Calculations on Cs4Au2PBi (Amm2) (on the lattice of Cs4Ag2PBi) with r2SCAN yield a calculated E_g of 1.19 eV. With HSE06, we obtain for SrSiVSbO8 (P3) (remark: doubtful) a reciprocal of the direction-averaged inverse hole effective mass of 2.851 mₑ. Calculations on ordered GaTa0.25Nb0.75O4 (C2) (-1.2% uniaxial strain parallel to [001]) with r2SCAN yield a strain energy E_s of 1.429 meV per atom and a σ (uniaxial, tension positive) of -3.389 GPa. With HSE06, we obtain for Ca2SnO4 (Pbam) (+3% (010) biaxial strain, out-of-plane dimension fixed) a calculated lowest direct bandgap of 4.192 eV, a strain energy E_s of 20.41 meV per atom and an avg. in-plane stress (+ = tension) of 8.031 GPa. Experiment gives unstrained Ca2SnO4 (Pbam) a band gap of 5.05 eV. Calculations on ordered Hf0.5Zr0.25Ti0.25O2 (C2/m) (+1% (001) biaxial strain) with r2SCAN yield an atomic volume of 12.1 Å³/atom. With vdW-DF2, we obtain for a sheet of ScGeBiTe4 a calculated lowest direct bandgap of 0.869 eV. With mTASK, we obtain for Cd5Mg2Te7 (R3m) a reciprocal of the direction-averaged inverse hole effective mass of 0.387 mₑ. With PBEsol, we obtain for Sc4Pd3Zn (P4/mmm) a bulk modulus B_0 of 112 GPa. Calculations on YTiNO2 (I212121) with MACE-MPA-0 (machine-learned potential) yield a modulus of rigidity (Hill average) of 84.54 GPa, a VRH-averaged elastic modulus E of 220.7 GPa, a Hill-averaged Poisson ratio of 0.305, a polycrystalline P-wave velocity of 7.679 km s⁻¹, a transverse elastic wave velocity in the polycrystal of 4.066 km s⁻¹ and a Debye temperature derived from elastic moduli of 593.1 K. Calculations on MnCr2SnO6 (R3) with rigid-ion Morse (force field) (remark: without LO-TO splitting) yield an ω_max(Γ) of 788 1/cm. With PBEsol, we obtain for ordered Ba0.5Sr0.5TiO3 (Cm) an atomic volume of 12.3 Å³/atom. With HSE06, we obtain for Mg4ZnHgAs4 (P3m1) (-1.5% uniaxial strain along [0001]) a ⟨ε_⊥⟩ of 0.317 %. With HSE06, we obtain for Ca4SnGeS6 (C2/m) a mass density of 3.271 g/cm³, an average nearest-neighbor distance of 2.810 Å, an a-axis lattice constant of 6.955 Å, a lattice constant b of 12.10 Å, a lattice parameter c of 6.951 Å and a cell angle beta (conventional cell) of 109.3 degrees. With GW (G0W0 from HSE06), we obtain for F (P21/c) a calculated E_g of 11.21 eV. With PBEsol, we obtain for Zr2FeAl3 (R-3m) (tetrahedral magnetic structure) a N(E) within ~0.4 eV of E_F of 0.980 states/eV per atom, a largest local magnetic moment (spin contribution) of 1.566 Bohr magnetons and a total energy with respect to the ferromagnetically initialised state of 20.39 meV per Fe atom. With HSE06, we obtain for ordered Be2Hf0.25Zr0.75 (Fmmm) (remark: doubtful: it includes the strain energy of another functional's geometry) an enthalpy of formation of -0.20 eV per atom. With r2SCAN+D3(BJ), we obtain for MoO2 (R3m) a calculated lowest direct bandgap of 1.577 eV. With PBEsol+SOC, we obtain for PuRu (Pm-3m) (+2.4% strain along the [110] axis, no transverse cell relaxation) (remark: doubtful) a N(E) within ~0.2 eV of E_F of 2.466 states/eV per atom, a largest local magnetic moment (spin contribution) of 4.259 Bohr magnetons and a magnitude of the largest atomic orbital magnetic moment of 1.930 Bohr magnetons. With PBEsol, we obtain for W2TiS2Se4 (P3m1) (-3.6% uniaxial strain parallel to [11-20]) a N(E) within ~0.2 eV of E_F of 0.188 states/eV per atom. With HSE06, we obtain for ZnO (R3m) a calculated E_g of 2.45 eV. When ZnO (P63mc) is measured, the band gap is 3.2 eV (300 K). Calculations on Hg3SeTe2 (I-4m2) (at 6 GPa) with Stillinger-Weber (force field) yield a lowest zone-center optical phonon frequency (negative if imaginary) of 43.80 1/cm. With PBEsol, we obtain for EuZnGa2 (Cmcm) an enthalpy of formation of -0.47 eV per atom. With SG4, we obtain for C3H6CrN2O6 (P21/m) (-2.25% (001) biaxial strain, out-of-plane dimension fixed) (remark: doubtful) a reciprocal of the direction-averaged inverse hole effective mass of 4.818 mₑ. With PBEsol, we obtain for ordered Mg0.5Cd0.5S0.25Se0.75 (P3m1) a lowest zone-center optical phonon frequency (negative if imaginary) of 30.97 1/cm. Calculations on SnZn4Se5 (I4/mmm) (at 15 GPa) with r2SCAN yield an a-axis lattice constant of 3.698 Å, a lattice parameter c of 25.80 Å, a mass density of 7.298 g/cm³, an average nearest-neighbor distance of 2.522 Å, a distance from tin to the closest atom in its first coordination shell of 2.615 Å and a maximum first-shell Sn–neighbour separation r_max of 2.696 Å. With PET-OMat-S (machine-learned potential), we obtain for TiMoPbC (P63mc) a modulus of rigidity (Hill average) of 55.33 GPa, a VRH-averaged elastic modulus E of 144.3 GPa, a C11 of 201.7 GPa, a C12 of 77.02 GPa, a C13 of 87.76 GPa and a C33 of 196.1 GPa. Calculations on Al4Bi3Sb (I4mm) with r2SCAN (remark: doubtful: it relaxed to a cell whose proportions differ from the given one's by over 8%) yield an atomic volume of 30.4 Å³/atom. Calculations on ordered Cd0.125Mg0.875S0.75Se0.25 (P3m1) with r2SCAN yield an enthalpy of formation of -1.49 eV per atom. Calculations on Co2NiAl (Fm-3m) (+0.8% uniaxial strain along [111]) with PBEsol yield an a-axis lattice constant of 5.594 Å, a mass density of 7.724 g/cm³, an average nearest-neighbor distance of 2.417 Å, a distance from cobalt to the closest atom in its first coordination shell of 2.417 Å, a maximum first-shell Co–neighbour separation r_max of 2.438 Å and a ⟨ε_⊥⟩ of -0.133 %. With PBEsol, we obtain for Cd2ZnS2Se (P3m1) (at 1.5 GPa) a lowest zone-center optical phonon frequency (negative if imaginary) of 33.05 1/cm. Calculations on NiCu4 (P42/m) with MACE-MPA-0 (machine-learned potential) yield a C44 of 88.79 GPa, a Hill-averaged Poisson ratio of 0.330, a polycrystalline P-wave velocity of 4.887 km s⁻¹, a transverse elastic wave velocity in the polycrystal of 2.460 km s⁻¹ and a Debye temperature derived from elastic moduli of 361.1 K. With HSE06, we obtain for CrAu4 (I4/m) (two-up, one-down spin sequence) a N(E) within ~0.4 eV of E_F of 0.271 states/eV per atom, a spin polarization P close to the Fermi level of 1.68 %, a largest local magnetic moment (spin contribution) of 3.910 Bohr magnetons and an energy relative to the ferromagnetically initialized state of -35.64 meV per Cr atom. Experimentally, CrAu4 (Au4X structure, I4/m) has an ordered moment of 3.2 μB (for Cr, literature magnetic measurement).